Fe₄Zn₃GaAl₄ (space group Imm2, No. 44) | LDA (remark: doubtful: it includes the strain energy of another functional's geometry) | formation energy per atom: -0.18 eV atom⁻¹
Rb₂Te (space group P4/nmm, No. 129) | SG4 | formation energy per atom: -0.87 eV atom⁻¹
Al₂TaNbSe₈ (space group Immm, No. 71) | LDA | formation energy per atom: -0.64 eV atom⁻¹
Sc3Ru2Tl (space group P4/mmm) | rev-vdW-DF2 (remark: doubtful: it includes the strain energy of another functional's geometry) | formation energy per atom: -0.55 eV atom⁻¹
ZrTiMo (space group P3m1, No. 156) | WC | formation energy per atom: -0.01 eV atom⁻¹
CaAuAl₄Ge₂ (space group R3̄m, No. 166) | PET-OMat-S (machine-learned potential) | formation energy per atom: -0.41 eV atom⁻¹
Li₆TePo₂ (space group Immm, No. 71) | PBEsol | formation energy per atom: -0.90 eV atom⁻¹
PtAg (space group P3̄m1, No. 164) | HSE06 (remark: doubtful: it includes the strain energy of another functional's geometry) | formation energy per atom: -0.01 eV atom⁻¹
Ti₂Ru₂C₃ (space group C2/m, No. 12) | OFR2 (remark: doubtful: it includes the strain energy of another functional's geometry) | formation energy per atom: -0.40 eV atom⁻¹
HfW₃B₄ (space group Pmm2, No. 25) | rev-vdW-DF2 (remark: doubtful: it includes the strain energy of another functional's geometry) | formation energy per atom: -0.55 eV atom⁻¹
Nb2WB6 (space group R-3m) | SCAN+rVV10 | formation energy per atom: -0.48 eV atom⁻¹
MgHg₂Zn₂Te₅ (space group Imm2, No. 44) | PET-OMAD-S (machine-learned potential) | formation energy per atom: -0.37 eV atom⁻¹
Y2Se2Te (space group P-3m1) | PBEsol | formation energy per atom: -1.68 eV atom⁻¹
Li₄TiSnO₆ (space group C2/m, No. 12) | r²SCAN+D3(BJ)-ATM | formation energy per atom: -2.47 eV atom⁻¹
MgAl₂S₄ (space group R3̄m, No. 166) | r²SCAN+D3(BJ) | formation energy per atom: -1.45 eV atom⁻¹
TaSi₃C₄ (space group R3m, No. 160) | rev-vdW-DF2 (remark: doubtful: it includes the strain energy of another functional's geometry) | formation energy per atom: -0.08 eV atom⁻¹
Sc₃ZnGa₂ (space group P4/mmm, No. 123) | PET-OMat-S (machine-learned potential) | formation energy per atom: -0.53 eV atom⁻¹
La₂Ni₈PtSi (space group Immm, No. 71) | optB88-vdW (remark: doubtful: it includes the strain energy of another functional's geometry) | formation energy per atom: -0.48 eV atom⁻¹
TiPtSi (space group P63mc) | HSE06 | formation energy per atom: -1.07 eV atom⁻¹
In₂Al₂PAs₃ (space group Cm, No. 8) | PET-OMat-S+D3(BJ) (machine-learned potential) | formation energy per atom: -0.30 eV atom⁻¹
PtCu3 (space group Pm-3m) | PBEsol | formation energy per atom: -0.13 eV atom⁻¹ [measured: formation enthalpy -43.19 kJ/mol (powder, direct synthesis calorimetry)]
In₃GaP₄ (space group Pm, No. 6) | WC (remark: doubtful: it includes the strain energy of another functional's geometry) | formation energy per atom: -0.24 eV atom⁻¹
Ba₂Sr₂AsSbBr₂ (space group P2/m, No. 10) | LDA (remark: doubtful: it includes the strain energy of another functional's geometry) | formation energy per atom: -1.63 eV atom⁻¹
CuCd₂GaTe₄ (space group I4̄, No. 82) | OFR2 | formation energy per atom: -0.38 eV atom⁻¹